Calculations on ordered ZnS0.4Se0.6 [Imm2] (-2.4% uniaxial deformation along [010]) with MACE-MPA-0 (machine-learned potential) yield an atomic volume of 22.0 Å^3/atom. Calculations on Y2Sc4In2PN [I4/mmm] with r2SCAN meta-GGA yield an atomic volume of 22.0 Å^3/atom. Calculations on VMnGa [I4mm] (-1.5% uniaxial deformation along [001]) with PET-OMat-S (machine-learned potential) yield an atomic volume of 12.8 Å^3/atom. With PET-MAD-S 1.6 (machine-learned potential), we obtain for Ga5Si [P-62m] an atomic volume of 17.3 Å^3/atom. With r2SCAN meta-GGA, we obtain for KNa2BiBr6 [R3] an atomic volume of 33.9 Å^3/atom. Calculations on MgZr2Rh [P4mm] (at a pressure of 4.5 GPa) with MACE-MPA-0 (machine-learned potential) yield an atomic volume of 18.7 Å^3/atom. With LAK, we obtain for InVO4 [F-43m] an atomic volume of 27.1 Å^3/atom. As measured, InVO4 (Cmcm) has a volume of 13.53 Å³/atom (diffraction). With rVV10, we obtain for Ge4SF6 [R3] an atomic volume of 17.3 Å^3/atom. Calculations on GaAl3N2Sb2 [P3m1] with r2SCAN meta-GGA yield an atomic volume of 18.3 Å^3/atom. With r²SCAN+SOC, we obtain for La4Ga2Al [R-3m] an atomic volume of 29.6 Å^3/atom. With HSE06 hybrid DFT, we obtain for Hf3SeS2 [Cmcm] an atomic volume of 17.6 Å^3/atom. Calculations on In4N3Sb [Pmm2] with HSE06 hybrid DFT yield an atomic volume of 19.0 Å^3/atom.